Computed values

hexagonal MoReO$_{6}$ (space group P6/mmm)
functional: PET-OMAD-S (machine-learned potential)
mean atomic volume: 14.7 A^3/atom

In4Al2As3Sb3 (space group C2)
functional: DFT (r2SCAN)
hole conductivity effective mass (directional harmonic mean): 0.101 m_0

orthorhombic NbMnO$_{4}$ (space group Cmmm)
functional: DFT (LDA)
remark: not the ground state
max. atomic spin moment m$_{s}$: 3.522 μB

orthorhombic AgTa (space group Cmmm)
functional: DFT-PBEsol
D(E) averaged from about 0.2 eV below to about 0.2 eV above E$_{F}$: 0.667 states/eV per atom
average Fermi velocity: 5.597 10⁵ m/s
G$_{VRH}$: 40.98 GPa
Hill Young's modulus E$_{H}$: 113.7 GPa

W3MoO12 (space group Pmm2), +1.5% biaxial strain in the (100) plane, other dimensions held
functional: DFT-PBEsol
remark: doubtful
electron effective mass: 0.23 m_0

4H-SiC (space group P63mc), -1% uniaxial strain along [11-20]
functional: GFN1-xTB (tight binding)
mean atomic volume: 11.2 A^3/atom
lab value: unstrained SiC (24-layer polytype, R3m): volume = 10.37 Å³/atom (diffraction)

orthorhombic WTaCN (space group Pmm2)
functional: PW91
D(E) averaged from about 0.2 eV below to about 0.2 eV above E$_{F}$: 0.093 states/eV per atom

CO2 (space group C2221)
functional: MACE-MPA-0 (machine-learned potential)
enthalpy of formation: -0.93 eV/atom

tetragonal AlRe$_{2}$ (space group I4/mmm), on the lattice of Au2Al
functional: DFT-PBEsol
D(E) averaged from about 0.2 eV below to about 0.2 eV above E$_{F}$: 0.606 states/eV per atom
average Fermi velocity: 4.798 10⁵ m/s
direction-averaged Drude plasma frequency: 4.981 eV
ω$_{p}$ (basal plane): 4.656 eV
c-axis Drude plasma frequency: 5.573 eV
mean ρ$_{0}$ × λ over crystal directions: 10.38 10⁻¹⁶ Ω m²

orthorhombic TiZrSr$_{2}$O$_{6}$ (space group Pmm2)
functional: DFT (r2SCAN)
remark: doubtful: it includes the strain energy of another functional's geometry
enthalpy of formation: -3.52 eV/atom

MgP$_{2}$SnS$_{6}$, two-dimensional (2D) nanosheet
functional: GLLB-SC
hole conductivity effective mass (directional harmonic mean): 0.922 m_0

monoclinic NbYO$_{4}$ (space group P2$_{1}$/c), +2.4% uniaxial strain along [001]
functional: DFT-PBE
remark: doubtful: the differences between the cells may be largely numerical noise or rounding
electron effective mass: 0.72 m_0